Computed values

Within r2SCAN+rVV10, RbBeSb (Pnma) is found to have a volume of 31 Å³ per atom. rhombohedral Pd4Ni (R-3m) was studied in r²SCAN, where its volume equals 14 Å³ per atom. Within r2SCAN+rVV10, Ga2SiTe5 (Pmmn) is found to have a volume of 32 Å³ per atom. Within r2SCAN+rVV10, monoclinic SiS2 (silicon disulfide) (P21/c) is found to have a volume of 23 Å³ per atom. In experiments on SiS2 (I-42d), the volume is 21.34 Å³/atom (diffraction). Within r2SCAN+U+rVV10, monoclinic CoSr2O3Br (P21/m) is found to have a volume of 17 Å³ per atom. Within r2SCAN+U, ScTiOsO6 (P42nm) is found to have a volume of 11 Å³ per atom. Within r²SCAN, orthorhombic IrLuO4 (Cmmm) (spin-restricted) is found to have a volume of 12 Å³ per atom. monoclinic NiTl2GeO5 (P2/m) was studied in r2SCAN+U, where its volume equals 14 Å³ per atom. monoclinic MoHf3As6 (P21/m) was studied in r2SCAN+rVV10, where its volume equals 18 Å³ per atom. Within r²SCAN, triclinic Ag2Pd5Si3 (P-1) is found to have a volume of 15 Å³ per atom. Within r²SCAN, TiC10 (Cmmm) is found to have a volume of 9 Å³ per atom. Within r²SCAN, Mn4ZnGa (P3m1) is found to have a volume of 14 Å³ per atom. orthorhombic SiNBr (Pbca) was studied in rev-vdW-DF2, where its volume equals 19 Å³ per atom. Au4S (R-3m) was studied in r2SCAN+rVV10, where its volume equals 20 Å³ per atom. Within r2SCAN+rVV10, trigonal BiNi3N (P3) is found to have a volume of 14 Å³ per atom. Within r²SCAN, tetragonal GaNiMn2 (I4/mmm) is found to have a volume of 13 Å³ per atom.